compound; space group; case; functional; remark; ω_max(Γ) [cm-1]; observed
rutile TiO2; P42/mnm; -; PBE; without LO-TO splitting; 770; highest zone-centre phonon 826 cm⁻¹ (rutile, B2g, highest Raman-active mode)
ScInN2; P4/mmm; +1.12% shear strain between [100] and [001]; PBEsol; without LO-TO splitting; 507; -
rock-salt zirconium nitride; -; -; PET-MAD-S 1.6 (machine-learned potential); without LO-TO splitting; 474; -
zirconium diselenide; P-3m1, trigonal; -; PBE+D3(BJ); without LO-TO splitting; 250; -
Al4P3As; Amm2; -; PBE; without LO-TO splitting; 421; -
ordered Si0.625Ge0.375; P-43m, cubic; -2.25% axial strain in the [110] direction; PBE; without LO-TO splitting; 466; -
AgGa2; P4/mmm, tetragonal; -; PBE; without LO-TO splitting; 213; -
B1 barium selenide; -; +1.2% axial strain in the [111] direction; PBEsol; without LO-TO splitting; 107; unstrained BaSe (Fm-3m): highest zone-centre phonon 100 cm⁻¹ (infrared reflection TO mode)